Computed values

| Compound | Symmetry | System | Functional | Remark | V/N [Å3/atom] | lab value |
|---|---|---|---|---|---|---|
| InBiS3 | Cmc21 | - | optB88-vdW | - | 25.6 | - |
| Pb3SeTe2 | Immm | (001) in-plane biaxial strain of -1% | DFT (PBEsol) | - | 31.3 | - |
| Ti2Pt2SnSi | P-4m2 | - | DFT-LDA | - | 17.6 | - |
| ZrGaTl2 | I4/mmm | - | DFT-LDA | - | 20.4 | - |
| MgSc2GeO6 | P-3m1 | - | SevenNet-l3i5 (machine-learned potential) | - | 12.7 | - |
| HfPd2Mn | I4/mmm | - | DFT (PBEsol) | - | 15.4 | - |
| Pb2Sn4TeSe5 | C2 | - | DFT (r2SCAN) | doubtful: the cells may differ in a second way, such as a distortion that only some of them made, so their differences needn't come from the stated change | 29.3 | - |
| Zr4NiCo | I422 | - | r2SCAN+rVV10 | - | 18.0 | - |
| KScSe2 | R-3m | - | DFT (r2SCAN) | - | 26.2 | - |
| NaLi3Cl2I2 | C2 | - | DFT (r2SCAN) | - | 28.2 | - |
| V5In | Cmmm | - | r2SCAN+D3(BJ) | - | 14.2 | - |
| Cd3Pb2STe4 | R3m | - | r2SCANh+SOC | - | 36.9 | - |
| W2B | I4/mcm | -0.75% biaxial strain in the (110) plane | DFT (PBEsol) | - | 12.0 | unstrained W2B (I4/mcm): volume = 12.26 Å³/atom (diffraction) |
| Cr2MoFe6Si3 | Immm | - | DFT (PBEsol) | - | 10.9 | - |
| LuTlSSe | P-6m2 | - | DFT (PBEsol) | - | 25.3 | - |
| V6Al2C | Immm | - | DFT (PBEsol) | - | 12.7 | - |